Relaxed structures from a DFT study of BP (F-43m) with O on 3.12% of the P sites (1.3×10²¹ cm⁻³); periodic array of neutral dopants, at the undoped r2SCAN lattice

They can include metastable forms, forms that only their symmetry keeps from distorting, and reference structures, such as a clean host or a free molecule. Many lattices were held, and may come from another functional.

A doped cell (32 B, 1 O and 31 P atoms, net moment 1 μB), relaxed in r2SCAN on the undoped crystal's lattice:
64
Lattice="9.0723 0 0 0 9.0723 0 0 0 9.0723" pbc="T T T"
B 4.548 0 0.01
B 2.239 2.267 0.021
B 0 4.524 0.01
B 2.273 6.8 0.01
B 6.806 6.834 0.021
P 5.665 1.166 1.127
P 3.38 3.407 1.128
P 7.906 3.408 1.127
P 1.126 5.67 1.141
P 5.666 5.692 1.128
P 3.403 7.947 1.141
P 1.071 1.117 1.185
P 7.955 8.001 1.185
B 6.872 0.198 2.335
B 8.874 2.2 2.335
B 4.514 2.281 2.254
B 2.238 4.513 2.268
B 6.791 4.559 2.254
B 0.005 6.815 2.281
B 4.559 6.834 2.268
B 2.257 9.068 2.281
O 7.685 1.387 3.147
P 3.396 1.135 3.4
P 1.071 3.35 3.417
P 5.665 3.408 3.369
P 3.415 5.657 3.405
P 7.938 5.676 3.4
P 1.154 7.919 3.422
P 5.723 8.001 3.417
B 6.872 2.2 4.338
B 2.257 2.254 4.539
B 0.002 4.537 4.537
B 4.548 4.524 4.535
B 2.293 6.779 4.543
B 6.819 6.815 4.539
B 4.535 9.07 4.537
B 0.164 8.909 4.698
P 5.722 1.118 5.606
P 7.955 3.35 5.606
P 1.154 1.112 5.688
P 3.403 3.394 5.66
P 1.141 5.659 5.675
P 5.679 5.67 5.66
P 3.414 7.932 5.675
P 7.96 7.919 5.688
B 0.005 2.254 6.792
B 4.559 2.267 6.773
B 2.272 4.525 6.807
B 6.806 4.513 6.773
B 0.008 6.78 6.828
B 4.548 6.8 6.807
B 2.293 9.064 6.828
B 6.819 9.068 6.792
P 7.938 1.135 7.931
P 1.126 3.394 7.937
P 5.666 3.407 7.915
P 3.402 5.67 7.937
P 1.141 7.932 7.948
P 5.679 7.947 7.937
P 3.416 1.13 7.95
P 7.943 5.657 7.95
B 6.791 2.281 9.049
B 4.532 4.54 9.067
B 0.002 9.07 9.07

A doped cell (32 B, 1 O and 31 P atoms), relaxed in r2SCAN on the undoped crystal's lattice:
64
Lattice="9.0723 0 0 0 9.0723 0 0 0 9.0723" pbc="T T T"
B 2.257 2.27 0.011
B 6.803 2.269 0.001
B 0.002 4.525 0.011
B 4.536 4.536 0
B 2.268 6.804 0
B 6.802 6.815 0.011
B 0.001 9.071 0.001
B 4.547 9.07 0.011
P 3.4 3.4 1.136
P 1.132 5.668 1.136
P 5.672 5.673 1.136
P 3.405 7.94 1.136
P 1.108 1.124 1.16
P 5.696 1.145 1.16
P 7.928 3.376 1.16
P 7.949 7.964 1.16
B 6.852 0.048 2.316
B 9.025 2.22 2.316
B 4.537 2.269 2.267
B 2.257 4.525 2.266
B 6.803 4.536 2.267
B 0.001 6.805 2.267
B 4.547 6.815 2.266
B 2.268 9.071 2.267
P 3.402 1.134 3.402
O 7.938 1.134 3.402
P 1.108 3.376 3.413
P 5.696 3.376 3.392
P 3.402 5.67 3.402
P 7.938 5.67 3.402
P 1.108 7.964 3.392
P 5.696 7.964 3.413
B 9.025 0.048 4.488
B 6.852 2.22 4.488
B 2.268 2.269 4.537
B 0.001 4.536 4.537
B 4.547 4.525 4.539
B 2.257 6.815 4.539
B 6.803 6.805 4.537
B 4.537 9.071 4.537
P 1.108 1.145 5.644
P 5.696 1.124 5.644
P 7.949 3.376 5.644
P 7.928 7.964 5.644
P 3.405 3.4 5.668
P 1.132 5.673 5.668
P 5.672 5.668 5.668
P 3.4 7.94 5.668
B 0.001 2.269 6.804
B 4.547 2.27 6.793
B 2.268 4.536 6.805
B 6.802 4.525 6.793
B 0.002 6.815 6.793
B 4.536 6.804 6.805
B 2.257 9.07 6.793
B 6.803 9.071 6.804
P 3.402 1.134 7.938
P 7.938 1.134 7.938
P 1.132 3.4 7.941
P 5.672 3.4 7.936
P 3.402 5.67 7.938
P 7.938 5.67 7.938
P 1.132 7.94 7.936
P 5.672 7.94 7.941
